Calculations on Ga6ScMg (P4/mmm) with optB86b-vdW yield a formation energy of -0.3 eV per atom. Calculations on Sr2NF (R-3m) with LDA (remark: without LO-TO splitting) yield an ω_max(Γ) of 440 cm-1. Calculations on Zn2NiRh (P4/mmm) with MACE-MPA-0 (machine-learned potential) yield a frequency of the lowest Γ-point optical mode (negative values denote imaginary frequencies) of 82.64 cm-1. With HSE06, we obtain for TiZrGeSi3 (C2) a formation energy of -0.5 eV per atom. With HSE06, we obtain for Tl3Pd2 (P-3m1) an electronic DOS in a window of about ±0.2 eV centered on the Fermi energy of 0.243 states/eV per atom. With PET-OMAD-S (machine-learned potential), we obtain for Ge4SSe2Te (C2/m) a Voigt–Reuss–Hill shear modulus of 32.78 GPa, a VRH-averaged elastic modulus E of 83.61 GPa, a Poisson's ratio (Hill) of 0.275, a longitudinal sound speed in the polycrystalline material of 4.283 km/s, an isotropic aggregate VS of 2.385 km/s and a θD from the mean sound velocity of 282.6 K. Calculations on ScY2Zn (P4/mmm) with PBEsol yield a ⟨ρλ⟩ (orientational average) of 14.57 10⁻¹⁶ Ω m², a ρλ perpendicular to the c-axis of 11.88 10⁻¹⁶ Ω m², a product of resistivity and electron mean free path along the c direction of 26.63 10⁻¹⁶ Ω m², a Poisson's ratio (Hill) of 0.268, a longitudinal sound speed in the polycrystalline material of 4.372 km/s and an isotropic aggregate VS of 2.463 km/s. With r2SCAN, we obtain for Ge2ZrTiO8 (Imm2) a computed E_gap of 2.1 eV. Calculations on Ag2Mg3Sr (P6/mmm) with PET-OMat-S (machine-learned potential) yield a formation energy of -0.2 eV per atom. Calculations on Au2V (I4/mmm) with LDA (remark: not the ground state) yield a mean atomic volume of 16 Å³/atom. In the lab, Au2V (Cmcm) shows a volume of 15.93 Å³/atom (diffraction). With PBEsol, we obtain for ScHfGa6 (P4/mmm) (remark: without LO-TO splitting) an ω_max(Γ) of 253 cm-1. Calculations on D022 Ni3Mo (I4/mmm) with MACE-MPA-0 (machine-learned potential) yield a bulk modulus K of 254 GPa. With SevenNet-l3i5 (machine-learned potential), we obtain for Ti2PtNiAl2 (P-6m2) a formation energy of -0.7 eV per atom. With PBEsol, we obtain for Ba2WO5 (Pnma) a static k value of 80. With HSE06, we obtain for SnZnCuNaSe4 (I-4) a formation energy of -0.7 eV per atom. With LDA+SOC, we obtain for GaAuNi2 (Cmmm) a computed E_gap of 0.0 eV.